First-principles data

CsPdCl3 (Ibam), (110) surface, 8.3 Å film by r²SCAN -> conduction band minimum below the vacuum level 4.30 eV
GePdPt (#129), (100) facet, 5.7 Å thick layer by r²SCAN -> surface energy per unit area 1.38 J m-2
AgAlZr (#107), (110) facet, 10.7 Å thick layer by optPBE-vdW -> theoretical E_gap 0.00 eV
CsKPdH4 (I-4m2), (100) surface, 6.1 Å film by HSE -> theoretical E_gap 4.05 eV
HfZr2Ta3N6 (P3m1), Na substituting for Ta (site 1 of 3), 1 in 12 by GGA-PBEsol -> energy of substitution 2.48 eV
monoclinic zinc molybdate, Si(Zn), 1/4 substitution by GGA-PBEsol (remark: doubtful) -> total spin magnetic moment of the cell 1.954 μB
Nb2Pd9Sb (#123), Sb(Pd)⁰ (site 1 of 4), 24-atom host supercell, chemical potentials taken from the elemental phases by r2SCAN-L (remark: doubtful: it includes the strain energy of another functional's geometry) -> energy of formation 2.12 eV
PtPd3Bi8 (R-3), (0001) surface, 7.8 Å film by GGA-PBEsol -> workfunction 4.12 eV
ordered In0.25Al0.75As0.75Sb0.25 (#8), (010) facet, 4.2 Å thick layer by mBEEF -> E_vac − E_VBM 5.82 eV
Mo13Nb3 (#221), Va(Mo)⁰ (site 4 of 4), Mo-rich case, periodic cell with 32 atoms by r2SCAN+D3(BJ) (remark: doubtful) -> energy of formation 3.72 eV
Mg6Pd2Cu (P-3m1) by PET-MAD-S 1.6 (machine-learned potential) -> bulk modulus 62 GPa
AgDyTe2 (#113), (100) facet, 3.5 Å thick layer by r²SCAN -> net spin moment 1.23 μB per atom
ordered In0.75Ga0.25P0.75As0.25 (#38), Hg(Ga), 1/4 substitution by r²SCAN -> unit cell dimension a 4.125 Å, length of lattice vector b 8.309 Å, c-axis lattice parameter 11.80 Å, mean dopant-site bond length (CN = 4) 2.605 Å, relative change in volume per atom 1.209 %
Cd5HgSSe5 (R3), Al substituting for Cd (site 2 of 3), 1 in 10 by r2SCAN+SOC -> theoretical largest E_g near the Fermi energy 0.674 eV, theoretical E_LUMO − E_HOMO 0.000 eV
orthorhombic barium orthosilicate (#62) by r²SCAN -> unit cell dimension a 7.519 Å, length of lattice vector b 5.803 Å, c-axis lattice parameter 10.25 Å; vs experiment: a = 7.507, b = 5.811, c = 10.22 Å (powder XRD, on the paper's own axes)
Ag5Al7 (#10), Sn(Al) (next to 7 Ag and 5 Al), 1/14 substitution by GGA-PBEsol -> energy of substitution 0.43 eV